Calculated properties

CuPtO2 (Pmmm) / r2SCAN+U / shear modulus: 29 GPa / Young's modulus: 82 GPa
CaGeB2O6 (R-3, #148), temperature: 300 / DFT (r2SCAN) / lattice thermal conductivity along c at 300 K by the Boltzmann equation in r2SCAN: 8.66 W/(m K)
MnNiAl4 (I41/amd), double counting: fixed, bands: r2scan, kelvin: 600 / r2SCAN+DMFT at 600 K with a fixed double counting, paramagnetic, with an assumed rate for phonons / resistivity at 600 K by DMFT: 219 μΩ cm
Bi2SiTe4 (R-3m, #166) / r2SCAN, of the electrons alone, at long wavelengths / birefringence: 1.207 / refractive index: 5.782
CaYTe2 (P4/nmm) / DFT (r2SCAN) / net magnetic moment: 0.0 μB per atom
WTe7O24 (R-3, #148) / hybrid DFT (HSE06) / theoretical band gap: 3.2 eV
LaRhWO6 (C2/m) / r2SCAN+U with the gap of HSE06, with independent particles / film's extinction coefficient k at 365 nm: 0.16 / film's refractive index n at 365 nm: 3.00
Cu2O4Se (P2_13, #198), temperature: 300 / r2SCAN+U / share of the heat-carrying phonons' scattering that is by four-phonon collisions at 300 K by the Boltzmann equation in r2SCAN+U: 34.5 % / free path beyond which half of the heat is carried at 300 K by the Boltzmann equation in r2SCAN+U: 5.9 nm
AlB2-type MnB2 (P6/mmm) / r2SCAN, quasi-harmonic to first order / mean linear thermal expansion at 300 K by r2SCAN: 8.2 10⁻⁶/K / mean linear thermal expansion from 300 to 1000 K by r2SCAN: 10.3 10⁻⁶/K / mean Grüneisen parameter at 300 K by r2SCAN: 1.30 / thermal pressure coefficient at 300 K by r2SCAN: 4.37 MPa/K [observed: linear thermal expansion coefficient 14.6 10⁻⁶/K (along c, 300 K, high-temperature X-ray powder diffraction)]
TiSnO3 (R3m) / r2SCANh / theoretical least direct gap: 2.70 eV / density: 5.69 g/cm³ / energy above competing phases: 133 meV/atom
HBr (Pnma) / r2SCAN+D4 / shear modulus: 4 GPa / Young's modulus: 10 GPa
MgScCN3 (R3m, #160) / DFT (r2SCAN) (remark: without LO-TO splitting) / highest zone-center phonon frequency: 2187 cm⁻¹